Nb5Ge (Cmmm) | DFT-PBEsol | density of states within about 0.2 eV of the Fermi level 0.844 states/eV per atom | shear modulus (Hill average) 36.30 GPa | Young's modulus (Hill average) 102.1 GPa | Drude plasma energy (mean over directions) 4.053 eV | resistivity times mean free path, ρλ (mean over directions) 11.80 10⁻¹⁶ Ω m² | Poisson's ratio (Hill average) 0.407
zinc telluride (ZnTe) (P42/mnm) | bond-order (force field) | volume 29.5 Å³/atom; vs experimental value: ZnTe (F-43m): volume 28.22 Å³/atom (diffraction)
HgHfCl6 (R-3), +4.5% uniaxial strain along [0001], other dimensions held | r2SCAN+D3(BJ)-ATM (remark: without LO-TO splitting) | top optical phonon 334 cm-1
HfFeIrIn (F-43m), +2.4% biaxial strain in the (110) plane | vdW-DF | volume 17.4 Å³/atom
ZrNi2Cu3 (P6/mmm), on the lattice of ZrNi2Zn3 | DFT (LDA) | density of states within about 0.2 eV of the Fermi level 0.605 states/eV per atom | largest spin moment on one atom 0.000 μB
BaPdZn2Ge (Imm2), at 2 GPa | DFT-r2SCAN | volume 20.8 Å³/atom
TiWIrAl3 (Amm2) | SevenNet-0 (machine-learned potential) | bulk modulus 146 GPa
Mg2SSe (R-3m) | DFT-r2SCAN (remark: doubtful: two programs disagree under PBEsol) | lattice thermal conductivity across the c axis at 300 K 5.529 W/(m K)
PdMnO2 (R-3m), on the lattice of PdCoO2 | DFT-PBEsol (remark: doubtful) | lowest optical phonon at the zone centre (negative if imaginary) 148.3 cm⁻¹
TiMnPt2 (I4/mmm) | DFT-PBEsol | elastic constant C12 155.3 GPa | elastic constant C13 166.6 GPa | elastic constant C33 346.9 GPa | elastic constant C44 128.1 GPa | largest spin moment on one atom 3.278 μB | Poisson's ratio (Hill average) 0.291
In2NP (Pmc21) | DFT-HSE06 (remark: doubtful: it includes the strain energy of another functional's geometry) | energy of formation -0.04 eV/atom
Ruddlesden-Popper barium orthostannate, +1.6% biaxial strain in the (001) plane | rev-vdW-DF2 | energy relative to the unstrained cell 4.587 meV/atom | mean in-plane stress, positive in tension 2.895 GPa
YRh2NiB (P4/mmm) | GAM | density of states within about 0.2 eV of the Fermi level 0.058 states/eV per atom
BaCaAu2Bi2 (P-3m1), on the lattice of BaCaAu2Sb2 | PET-MAD-S 1.6 (machine-learned potential) (remark: without LO-TO splitting) | top optical phonon 180 cm-1
HfTi2Re (Immm) | MACE-MPA-0 (machine-learned potential) | shear modulus (Hill average) 67.34 GPa | Young's modulus (Hill average) 177.1 GPa | Poisson's ratio (Hill average) 0.315 | longitudinal speed of sound in a polycrystal 4.755 km/s | transverse speed of sound in a polycrystal 2.471 km/s | elastic Debye temperature 318.1 K
Rb2CaCd2Te4 (C2/m) | DFT (LDA) (remark: doubtful: it includes the strain energy of another functional's geometry) | energy of formation -0.92 eV/atom
Ag2InSnSb2 (R3m), -2.25% uniaxial strain along [0001] | DFT-r2SCAN | lowest optical phonon at the zone centre (negative if imaginary) 32.95 cm⁻¹
ScInAl2N4 (C2/m) | PET-OMat-S (machine-learned potential) | bulk modulus 199 GPa
Ti3In2 (R-3m) | DFT-PBEsol | calculated band gap 0.00 eV
LaAuO2 (R-3m) | DFT-r2SCAN (remark: without LO-TO splitting) | top optical phonon 638 cm-1
hafnium dioxide (HfO2) (Pca21), +1% uniaxial strain along [100] | DFT-PBEsol | energy relative to the unstrained cell 1.085 meV/atom | uniaxial stress, positive in tension 3.133 GPa
TiCrSn2O8 (Immm) | DFT-r2SCAN | density 5.842 g/cm³ | mean distance to the nearest neighbour 1.950 Å | lattice constant a 6.155 Å | lattice constant b 6.530 Å | lattice constant c 6.581 Å | mean distance from Cr to its 6 nearest neighbours 1.939 Å
FeNi5 (P-6m2) | WC | calculated band gap 0.00 eV
SnGe3Si2N8 (R3m) | DFT-r2SCAN | calculated smallest direct gap 2.590 eV
ScHfIr2 (P4/mmm) | DFT (LDA) | volume 16.3 Å³/atom
Au3CuCl4 (I-42m) | DFT-HSE06 | calculated smallest direct gap 0.931 eV | hole mass (harmonic mean over directions) 0.693 m_e
TiNb2Fe2Pd (I4mm) | DFT-PBEsol | longitudinal speed of sound in a polycrystal 5.896 km/s | transverse speed of sound in a polycrystal 2.838 km/s | elastic Debye temperature 393.5 K
15R-zinc(II) sulfide (R3m), -4.5% uniaxial strain along [1-100] | optB86b-vdW+U | calculated smallest direct gap 2.318 eV; vs experimental value: unstrained ZnS (sphalerite, F-43m): band gap 3.6 eV (at Γ)
ScAu2Ga4 (R-3m) | DFT-PBEsol (remark: without LO-TO splitting) | top optical phonon 237 cm-1
Mg2Hg5S7 (R3m) | DFT-PBEsol | elastic constant C44 13.96 GPa | Poisson's ratio (Hill average) 0.375 | longitudinal speed of sound in a polycrystal 3.611 km/s | transverse speed of sound in a polycrystal 1.615 km/s | elastic Debye temperature 186.6 K
MgCd2ZnO4 (R3m) | DFT-HSE06 | energy of formation -1.51 eV/atom
TaHfInC (P-3m1) | MACE-MPA-0 (machine-learned potential) | lowest optical phonon at the zone centre (negative if imaginary) 46.77 cm⁻¹